Simulation summary

Compound, Space group, Case, Theory, Remark, Result, expt.
ZnSc3AsTe4, P1, -, DFT-HSE06, -, calculated minimum direct band gap 2.314 eV, -
cubic HfO2, "Fm-3m, #225", -, HSE06@PBE, -, calculated minimum direct band gap 5.600 eV, "HfO2 (monoclinic, P21/c): smallest direct gap 5.61 eV (powder, 300 K, diffuse reflectance)"
C12H14N2O2S4, "P21/c, #14", -, HSE06+D3, -, calculated minimum direct band gap 2.234 eV, -
Li2CaPbCl6, "R3, #146", -, r2SCAN+D3(BJ), -, calculated minimum direct band gap 4.644 eV, -
PtSCl2, "P-1, #2", -1.2% (100) biaxial strain, DFT-HSE06, -, calculated minimum direct band gap 2.916 eV, -
In4AlAs5, "Cm, #8", +1.5% (100) biaxial strain, DFT-HSE06, -, calculated minimum direct band gap 0.633 eV; strain energy Es 4.443 meV/atom; average of the two in-plane principal stresses (tension taken as positive) 1.738 GPa, -
monoclinic Ba2BiTaO6, -, under uniaxial strain of -0.75% in the [001] direction, evGW0@PBEsol, -, calculated minimum direct band gap 3.683 eV; median optical transition energy E_med 8.102 eV, "Ba2BiTaO6 (R-3): band gap 3.2 eV (film, 40 nm, optical absorption)"
ZrTiSnS6, "R3, #146", "(0001) plane strained biaxially by +2%, remaining dimensions unchanged", HSE12s, -, calculated minimum direct band gap 1.764 eV, -
C10H4Cl5NO2S, "P-1, #2", "under uniaxial strain of -3% in the [001] direction, other dimensions fixed", rVV10, -, calculated minimum direct band gap 1.968 eV, -
Cd3GeS3Te, "Amm2, #38", -, GLLB-SC, -, calculated minimum direct band gap 2.111 eV, -
Pb4Zn4Se7Te, "P3m1, #156", -, DFT-HSE06, -, calculated minimum direct band gap 1.061 eV, -
Si2GeSn, "Pmm2, #25", "(001) plane strained biaxially by +4.5%, remaining dimensions unchanged", B3PW91, doubtful, calculated minimum direct band gap 1.033 eV, -
C6H8B2O4, "P-1, #2", +1.2% (010) biaxial strain, GW (G0W0@r2SCAN), -, calculated minimum direct band gap 5.936 eV, -
Pb2CuInO3S, "P4/nmm, #129", -, M06-SX, -, calculated minimum direct band gap 1.618 eV; median optical transition energy E_med 5.799 eV, -
Ca2BiScS5, "Cmc21, #36", at p = 6 GPa, DFT-r2SCAN, -, calculated minimum direct band gap 2.291 eV, -
Sr2ZnH6, "I4/mmm, #139", -, DFT-r2SCAN, -, calculated minimum direct band gap 3.081 eV, -
BaGe3O4, "P-62c, #190", "(10-10) plane strained biaxially by +2.4%, remaining dimensions unchanged", DFT-HSE06, -, calculated minimum direct band gap 3.203 eV, -
LiAlHf2O6, "Pmm2, #25", constrained to the LiAlTi2O6 lattice, revTPSS, -, calculated minimum direct band gap 3.159 eV, -
AgGaS2, P3m1, +3% uniaxial strain along [11-20], DFT-PBEsol, -, calculated minimum direct band gap 0.811 eV, "unstrained AgGaS2 (chalcopyrite, I-42d): band gap 2.7 eV (298 K)"
LiS, "P63/mmc, #194", "(0001) plane strained biaxially by +4.5%, remaining dimensions unchanged", MN15, -, calculated minimum direct band gap 4.665 eV, -
Ti2SiGeO8, "Pmma, #51", constrained to the Sn2SiGeO8 lattice, DD-r2SCANH, -, calculated minimum direct band gap 2.918 eV, -
GeH3Cl, "Cmc21, #36", at p = 4 GPa, DD-r2SCANH, -, calculated minimum direct band gap 7.285 eV, -
Cd4AtI7, "Cm, #8", -, DFT (LDA), -, calculated minimum direct band gap 1.843 eV, -
KInMo2O8, "P-3m1, #164", constrained to the RbInMo2O8 lattice, DFT-r2SCAN, -, calculated minimum direct band gap 4.528 eV, -
MgB4, "Pnma, #62", "(100) plane strained biaxially by +2.4%, remaining dimensions unchanged", M06-HF, -, calculated minimum direct band gap 4.516 eV, -
HfS2O6, "P-3m1, #164", -, HSE06+D3(BJ), -, calculated minimum direct band gap 5.895 eV; median optical transition energy E_med 10.66 eV, -
LaPb2TaO6, I4/m, -, DFT-PBEsol, -, calculated minimum direct band gap 1.814 eV, -
BaSrLaTaO6, "Cm, #8", under uniaxial strain of -3% in the [001] direction, mBJ, -, calculated minimum direct band gap 5.209 eV, -
FeSi2, Cmce, -, DFT-PBEsol, -, calculated minimum direct band gap 0.795 eV, "smallest direct gap 0.87 eV (β, 77 K, optical measurements)"
C4H7I2NTe2, Cc, +3.6% uniaxial strain along [001], DFT-PBEsol, -, calculated minimum direct band gap 1.734 eV, -
Cu2CdGeTe4, I-4, on the lattice of Cu2ZnGeTe4, DFT-r2SCAN, doubtful: the gap is so narrow that the bands may be crossed or inverted, calculated minimum direct band gap 0.151 eV, -
Pb3CdS2Se2, "R3m, #160", -2.25% (11-20) biaxial strain, GW (G0W0@r2SCAN), -, calculated minimum direct band gap 0.960 eV, -